crystal, space group, method, calculated band gap [eV], expt.
Ba2Cu2Al, R-3m, r²SCAN+rVV10, 0.00, -
C13H20BNO2, P-1, HSE06, 5.07, -
YRh2Sn, I4/mmm, r²SCAN, 0.00, -
Sr2Cu2NpSe5, C2/m, HSE06, 1.29, -
Li3TiV2O6, P-1, HSE06, 0.94, -
CaCr(CO3)2, P-1, HSE06, 3.77, -
Cs2LiFeH6, P-3m1, HSE06, 3.46, -
ScTi4N6, Cmcm, r²SCAN, 0.00, -
LiAgBaF6, P312, HSE06, 2.98, -
LaCuMgSe3, P21/m, HSE06, 1.53, -
MnNbO4, Pm, HSE06, 3.26, -
TlPbSbBr6, P-31c, r²SCAN+rVV10, 2.32, -
ZrVAt6, P-31m, HSE06, 1.90, -
K3Ca2UO6, C2/m, HSE06, 4.03, -
Mg2Ag3, C2/m, r²SCAN, 0.00, -
Li4ZnNpO6, C2, HSE06, 3.89, -
YbIr2Si2, I4/mmm, HSE06, 0.00, -
SrCrF6, C2/m, GW (G0W0@r²SCAN), 3.24, -
Ce2TcNi3Si4, P-4m2, r²SCAN, 0.00, -
Sr2MnO3Cl, P4/nmm, HSE06, 0.78, -
PaTeClO6, Imma, HSE06, 3.46, -
BaSiN2, Cmce, HSE06, 4.12, "optical gap = 4.1 eV (roughly, at an unstated temperature)"
Rb2Na2GeS4, C2/c, HSE06, 3.53, -
Sc8Si3Te4S, R-3m, r²SCAN, 0.00, -